## strontium orthogermanate (Sr2GeO4) [P21/c]
SevenNet-0 (machine-learned potential) results
volume per atom: 15.5 Å^3/atom

## ScS4 (scandium sulfide) [P4/mcc]
MACE-MPA-0 (machine-learned potential) results
B0: 41 GPa

## B1 yttrium nitride, (111) plane strained biaxially by -0.5%
MACE-MPA-0+D3(BJ) (machine-learned potential) results
volume per atom: 14.4 Å^3/atom
lab value: unstrained YN (Fm-3m): volume 14.65 Å³/atom (diffraction)

## NdHI2 [R3m]
MACE-MPA-0+D3(BJ) (machine-learned potential) results
remark: not the ground state
volume per atom: 27.8 Å^3/atom

## NbV4Ni [F-43m]
PET-OMat-S (machine-learned potential) results
wavenumber of the lowest-lying optical phonon at the Brillouin zone centre (negative if imaginary): 116.0 cm⁻¹

## Ir3Se2Te4 [C2/m], under uniaxial strain of +1.5% in the [100] direction, other dimensions fixed
r2SCAN meta-GGA results
N(E) within ~0.2 eV of EF: 0.180 states/eV per atom
strain energy: 3.521 meV per atom
uniaxial tensile stress (negative in compression): 3.278 GPa

## Hf3GeO [Cmcm], +1.2% [100] uniaxial strain
DFT (PBEsol) results
N(E) within ~0.2 eV of EF: 0.331 states/eV per atom
strain energy: 1.214 meV per atom
uniaxial tensile stress (negative in compression): 2.027 GPa

## C13H10P4O5 [C2]
rVV10 results
average electron effective mass: 2.68 m_e